Within DFT-r2SCAN, Ga2 O3 Ta1 in P2, no. 3 is found to have a V/N of 13.8 Å3/atom. Cs14 O16 P4 Te3 in P1, no. 1 was studied in DFT-r2SCAN, where its V/N equals 25.7 Å3/atom. Within r²SCAN+U, Mg3 Mn3 Ni2 O8 in C222, no. 21 is found to have a V/N of 9.9 Å3/atom. Within r²SCAN+rVV10, AgGeBr3 in P1 is found to have a V/N of 28.2 Å3/atom. Al6 O10 in P-1, no. 2 was studied in DFT-r2SCAN, where its V/N equals 8.6 Å3/atom. K1 Ni1 O2 in P-1, no. 2 was studied in DFT-r2SCAN, where its V/N equals 14.7 Å3/atom. Ag2 Ge1 Mo2 S3 in Pm, no. 6 was studied in r²SCAN+rVV10, where its V/N equals 18.0 Å3/atom. FeAsO4 in I41md was studied in r²SCAN+U, where its V/N equals 9.9 Å3/atom. When FeAsO4 (P21/c) is measured, the volume is 12.36 Å³/atom (diffraction). Co1 Ga1 In1 O4 in R3m, no. 160 was studied in r²SCAN+U, where its V/N equals 11.7 Å3/atom. Within DFT-r2SCAN, Mg1 Mn2 N2 in P42/nmc, no. 137 is found to have a V/N of 12.2 Å3/atom. Within DFT-r2SCAN, L21 ScNi2Al is found to have a V/N of 13.5 Å3/atom. Within DFT-r2SCAN, Li4 O1 in Pmmn, no. 59 is found to have a V/N of 13.6 Å3/atom. Within DFT-r2SCAN, Al2 As1 Au5 Sr1 in Pmmn, no. 59 is found to have a V/N of 19.6 Å3/atom. Within DFT-r2SCAN, Ba3 In1 Sb4 Y1 in P21/m, no. 11 is found to have a V/N of 37.7 Å3/atom. Within DFT-r2SCAN, NbO(PO4) in C2/m is found to have a V/N of 13.3 Å3/atom. As measured, NbO(PO4) (P4/n) has a volume of 11.97 Å³/atom (298 K, diffraction). Sr3LaWN5 in P21/c was studied in DFT-r2SCAN, where its V/N equals 18.4 Å3/atom. Within DFT-HSE06, As2 Ga1 Mn1 O8 in I-4, no. 82 is found to have a V/N of 16.4 Å3/atom. Ac2 O6 Pd1 Si1 in P21/c, no. 14 was studied in DFT-r2SCAN, where its V/N equals 15.2 Å3/atom. Ge5Te3 in P-3m1 was studied in r²SCAN+rVV10, where its V/N equals 26.9 Å3/atom. Ag2 Bi3 Te6 in R-3m, no. 166 (spin-unpolarized) was studied in r²SCAN+rVV10, where its V/N equals 30.5 Å3/atom. Within r²SCAN+U, Co3 Cr1 Li4 O8 in R-3m, no. 166 is found to have a V/N of 8.1 Å3/atom. Au2 Co1 Fe1 in P4/nmm, no. 129 was studied in DFT-r2SCAN, where its V/N equals 14.5 Å3/atom. Ga1 Ge1 in Imm2, no. 44 was studied in DFT-r2SCAN, where its V/N equals 21.4 Å3/atom. Within DFT-r2SCAN, Pt3 Si1 Zr1 in P4/nmm, no. 129 is found to have a V/N of 16.3 Å3/atom. GaTi2SbO8 in P21/c was studied in r²SCANh, where its V/N equals 10.6 Å3/atom. Within DFT-r2SCAN, O3 Tc1 V1 in R3c, no. 161 is found to have a V/N of 10.2 Å3/atom. Within DFT-r2SCAN, C1 Ca3 Se1 in Cm, no. 8 is found to have a V/N of 27.0 Å3/atom. BaMnO2 in C2/c was studied in DFT-r2SCAN, where its V/N equals 16.2 Å3/atom. Ir2SnSi in Pmmn was studied in DFT-r2SCAN, where its V/N equals 16.8 Å3/atom. Within DFT-r2SCAN, TaNbOs8 in Amm2 is found to have a V/N of 14.8 Å3/atom. Within DFT-r2SCAN, Mo1 N4 Sc2 in P63mc, no. 186 is found to have a V/N of 12.6 Å3/atom. Within DFT-r2SCAN, LiBa2BrO6 in P-3m1 is found to have a V/N of 13.7 Å3/atom.